Computed values

PdIn2 (I4/mcm) by HSE06 hybrid DFT (remark: doubtful) → density of electronic states g(E) within roughly 0.2 eV on either side of the Fermi level 0.324 states/eV per atom
BaAg2SnS4 (I222), uniaxial strain ∥ [010]: -2.4% by HSE06 hybrid DFT → calculated band gap 1.38 eV; vs measured: BaAg2SnS4 (I222): optical gap = 1.77 eV (at room temperature, by diffuse reflectance, on a polycrystalline sample)
YSc2 (R-3m) by r2SCAN meta-GGA (remark: doubtful) → ab-plane electron-phonon resistivity at room temperature 100.9 micro-ohm cm, c-axis ρe-ph at room temperature 113.3 micro-ohm cm, electron-phonon coupling constant λ 0.737, electron mean free path (EMFP) at room temperature 1.409 nm
CsNa2YCl6 (R3) by HSE06 hybrid DFT → calculated minimum direct energy gap 6.681 eV
Cu3Ni (I4/mmm), cell parameters taken from Cu3Al by WC → density of electronic states g(E) within roughly 0.2 eV on either side of the Fermi level 0.531 states/eV per atom, mean carrier speed at the Fermi energy 4.857 10⁵ m/s, highest spin magnetic moment among all atomic sites 0.000 μ_B
CaZnO2 (Pnma) by PBEsol+D3(BJ) → formation energy -2.53 eV per atom
PtPdAgZn (Pmmm) by DFT (PBEsol) → room-temperature resistivity 5.8 micro-ohm cm
GaAl3P3Sb (Cm) by HSE06 hybrid DFT → lowest optical-branch frequency at the BZ center (negative for an imaginary mode) 66.37 1/cm